Calculated properties

DFT-r2SCAN run on Ga2Al2SbPAs2 [Aem2], -1.5% biaxial strain in the (010) plane finished: lattice constant a = 7.999 Å, lattice constant b = 8.196 Å, lattice constant c = 11.29 Å, density = 4.451 g/cm³, mean distance to the nearest neighbour = 2.425 Å, shortest distance from Ga to its first shell of neighbours = 2.417 Å
rev-vdW-DF2 run on CrS2 [P-3m1], +2.4% uniaxial strain along [1-100] finished: lattice constant a = 3.361 Å, lattice constant c = 5.263 Å, density = 3.803 g/cm³, mean distance to the nearest neighbour = 2.340 Å, shortest distance from Cr to its first shell of neighbours = 2.340 Å, longest distance from Cr to its first shell of neighbours = 2.355 Å
DFT-PBEsol run on Na₂Zn₂CSe [P4mm], -2.4% strain applied along the [001] axis finished: lattice constant a = 3.833 Å, density = 4.399 g/cm³, mean distance to the nearest neighbour = 2.441 Å, mean transverse strain = 0.052 %
DFT-r2SCAN run on BaSrTi2O6 [P4/mmm] finished: lattice constant a = 3.956 Å, lattice constant c = 7.909 Å, density = 5.589 g/cm³, mean distance to the nearest neighbour = 2.130 Å, shortest distance from O to its first shell of neighbours = 1.940 Å, longest distance from O to its first shell of neighbours = 2.015 Å
DFT-PBEsol run on one-dimensional long-period superstructure PdCu₃ [P4/mmm], under 1.5 GPa finished: lattice constant a = 3.659 Å, lattice constant c = 25.37 Å, density = 10.17 g/cm³, mean distance to the nearest neighbour = 2.573 Å, shortest distance from Cu to its first shell of neighbours = 2.570 Å, longest distance from Cu to its first shell of neighbours = 2.587 Å
PBE+U run on MnGaBO₄ [Ccc2] finished: lattice constant a = 8.167 Å, lattice constant b = 14.98 Å, lattice constant c = 5.822 Å
PBE+U run on RbMnB₃F₁₂ [Cm] finished: lattice constant a = 8.225 Å, lattice constant b = 10.12 Å, lattice constant c = 6.642 Å, β of the conventional cell = 90.20 °
DFT-PBEsol run on Co₃NiGeSi₃ [R3], biaxial ε∥ = +1%, (0001) plane finished: lattice constant a = 6.336 Å, lattice constant c = 7.698 Å, density = 7.304 g/cm³, mean distance to the nearest neighbour = 2.327 Å, shortest distance from Co to its first shell of neighbours = 2.312 Å, longest distance from Co to its first shell of neighbours = 2.792 Å
DFT (LDA) run on CaAu₂Si₂ [I4/mmm], under 6 GPa finished: lattice constant a = 4.187 Å, lattice constant c = 9.806 Å, density = 9.469 g/cm³, mean distance to the nearest neighbour = 2.523 Å, mean distance from the Au site to its 8 nearest neighbours = 2.720 Å; vs lab value: CaAu2Si2 (ThCr2Si2 type, I4/mmm) at ambient pressure: a = 4.32, c = 10.02 Å (single crystal, X-ray diffraction)
PBE+D3(BJ) run on ordered ZrSnS₀.₅Se₃.₅ [Cm], biaxial ε∥ = -3%, (100) plane finished: lattice constant a = 25.26 Å, lattice constant b = 3.634 Å, lattice constant c = 6.481 Å, density = 5.774 g/cm³, mean distance to the nearest neighbour = 2.646 Å, shortest distance from S to its first shell of neighbours = 2.492 Å
DFT-PBE run on Li₄CaCdGe₂ [R3̄m] finished: lattice constant a = 4.632 Å, lattice constant c = 23.33 Å, density = 3.740 g/cm³, mean distance to the nearest neighbour = 2.739 Å
DFT-PBEsol run on zirconium disulfide (ZrS₂), atomically thin sheet finished: lattice constant a = 3.524 Å, mean distance to the nearest neighbour = 2.569 Å, height between the outermost atoms = 3.137 Å, shortest distance from Zr to its first shell of neighbours = 2.569 Å, longest distance from Zr to its first shell of neighbours = 2.569 Å
PBE+D3(BJ) run on TaWSSe₃ [P3m1], biaxial ε∥ = -0.75%, (0001) plane finished: lattice constant a = 3.294 Å, lattice constant c = 12.57 Å, density = 8.909 g/cm³, mean distance to the nearest neighbour = 2.519 Å, shortest distance from W to its first shell of neighbours = 2.428 Å, longest distance from W to its first shell of neighbours = 2.547 Å
DFT-PBEsol run on VCo₂Ge [Fm3̄m], under 8 GPa finished: lattice constant a = 5.628 Å, density = 8.998 g/cm³, mean distance to the nearest neighbour = 2.437 Å
DFT-PBEsol run on Cs2PbSnI6 [P4/m] finished: lattice constant a = 8.550 Å, lattice constant c = 6.315 Å, density = 4.868 g/cm³, mean distance to the nearest neighbour = 3.267 Å
DFT-r2SCAN run on Ga₃P₂Sb [P3m1], biaxial ε∥ = -3%, (0001) plane finished: lattice constant a = 3.892 Å, lattice constant c = 10.00 Å, density = 4.971 g/cm³, mean distance to the nearest neighbour = 2.383 Å, shortest distance from Ga to its first shell of neighbours = 2.338 Å, longest distance from Ga to its first shell of neighbours = 2.635 Å
DFT-PBEsol run on Ca3Cu2FeO6 [P4/mmm], +1% biaxial strain in the (001) plane finished: lattice constant a = 3.860 Å, lattice constant c = 9.477 Å, density = 4.694 g/cm³, mean distance to the nearest neighbour = 2.061 Å, shortest distance from Cu to its first shell of neighbours = 1.930 Å, longest distance from Cu to its first shell of neighbours = 1.930 Å
DFT-PBEsol run on ordered AlP₀.₅As₀.₅ [R3m], biaxial ε∥ = +1.2%, (0001) plane finished: lattice constant a = 3.989 Å, lattice constant c = 19.19 Å, density = 3.012 g/cm³, mean distance to the nearest neighbour = 2.403 Å, shortest distance from P to its first shell of neighbours = 2.372 Å, longest distance from P to its first shell of neighbours = 2.416 Å
DFT-PBE run on Er5Co2Al2 [Pbam] finished: lattice constant a = 6.980 Å, lattice constant b = 13.79 Å, lattice constant c = 4.108 Å
DFT-PBE run on HgTe [P3221] finished: lattice constant a = 4.744 Å, lattice constant c = 10.40 Å, density = 8.062 g/cm³, mean distance to the nearest neighbour = 2.737 Å, shortest distance from Hg to its first shell of neighbours = 2.737 Å, longest distance from Hg to its first shell of neighbours = 2.737 Å; vs lab value: HgTe (coloradoite, F-43m): density 8.07 g/cm³ (natural mineral)
DFT-PBE run on Ta₂NbN₃ [Pmc2₁], biaxial ε∥ = +0.5%, (100) plane finished: lattice constant a = 2.916 Å, lattice constant b = 9.107 Å, lattice constant c = 5.261 Å, density = 11.81 g/cm³, mean distance to the nearest neighbour = 2.093 Å, shortest distance from N to its first shell of neighbours = 2.042 Å
DFT-PBEsol run on KPb2AsF2 [P-6m2], at 2 GPa finished: lattice constant a = 3.865 Å, lattice constant c = 10.16 Å, density = 7.156 g/cm³, mean distance to the nearest neighbour = 2.781 Å, mean distance from the As site to its 6 nearest neighbours = 2.863 Å
DFT-PBE run on ordered ZnSn₀.₅Ge₀.₅O₃ [R3], biaxial ε∥ = +3%, (0001) plane finished: lattice constant a = 5.372 Å, lattice constant c = 13.43 Å, density = 6.205 g/cm³, mean distance to the nearest neighbour = 1.994 Å, shortest distance from O to its first shell of neighbours = 1.938 Å, longest distance from O to its first shell of neighbours = 2.394 Å
DFT-PBEsol run on HfZr [P-6m2], at 6 GPa finished: lattice constant a = 3.112 Å, lattice constant c = 4.997 Å, density = 10.69 g/cm³, mean distance to the nearest neighbour = 3.078 Å, shortest distance from Hf to its first shell of neighbours = 3.078 Å, longest distance from Hf to its first shell of neighbours = 3.112 Å
DFT-PBEsol run on phosphorus (P), atomically thin sheet finished: lattice constant a = 3.289 Å, lattice constant b = 4.428 Å, mean distance to the nearest neighbour = 2.218 Å, height between the outermost atoms = 2.122 Å, shortest distance from P to its first shell of neighbours = 2.218 Å, longest distance from P to its first shell of neighbours = 2.242 Å
PBE+U run on Gd₂ErFeSi₃ [Cmcm] finished: lattice constant a = 4.082 Å, lattice constant b = 10.50 Å, lattice constant c = 13.06 Å
DFT-PBE run on γ-molybdenum monocarbide [P6̄m2], +1% strain applied along the [0001] axis finished: lattice constant a = 2.911 Å, lattice constant c = 2.856 Å, density = 8.551 g/cm³, mean distance to the nearest neighbour = 2.206 Å, shortest distance from C to its first shell of neighbours = 2.206 Å, longest distance from C to its first shell of neighbours = 2.206 Å; vs lab value: unstrained MoC (γ, P-6m2): a = 2.898, c = 2.809 Å (x-ray diffraction); unstrained MoC (γ, hexagonal, P-6m2): density 8.7 g/cm³
DFT-PBE run on Ta2O5 [Cmmm], +1.5% uniaxial strain along [001] finished: lattice constant a = 3.852 Å, lattice constant b = 13.11 Å, lattice constant c = 3.935 Å, density = 7.384 g/cm³, mean distance to the nearest neighbour = 1.949 Å, shortest distance from O to its first shell of neighbours = 1.906 Å; vs lab value: unstrained Ta2O5 (rhombic): density 8.2 g/cm³
DFT-r2SCAN run on ordered In₀.₂₅Ga₀.₅Al₀.₂₅Sb [R3m] finished: lattice constant a = 4.420 Å, lattice constant c = 43.34 Å, density = 5.220 g/cm³, mean distance to the nearest neighbour = 2.679 Å, shortest distance from Ga to its first shell of neighbours = 2.650 Å, longest distance from Ga to its first shell of neighbours = 2.692 Å
DFT-r2SCAN run on ordered BaHf₀.₅Zr₀.₅O₃ [Fm3̄m], under 3 GPa finished: lattice constant a = 8.322 Å, density = 7.379 g/cm³, mean distance to the nearest neighbour = 2.246 Å, mean distance from the Ba site to its 12 nearest neighbours = 2.942 Å
DFT-PBEsol run on Cs₂Cu₂TiSe₄ [P4₂/mcm], under 1 GPa finished: lattice constant a = 5.738 Å, lattice constant c = 14.04 Å, density = 5.438 g/cm³, mean distance to the nearest neighbour = 2.668 Å, shortest distance from Cs to its first shell of neighbours = 3.586 Å, longest distance from Cs to its first shell of neighbours = 4.184 Å; vs lab value: Cs2Cu2TiSe4 (P42/mcm) at ambient pressure: a = 5.852 Å (153 K, X-ray diffraction)
PBE+U run on LiEuPdSi₂ [P4/nmm] finished: lattice constant a = 4.314 Å, lattice constant c = 10.45 Å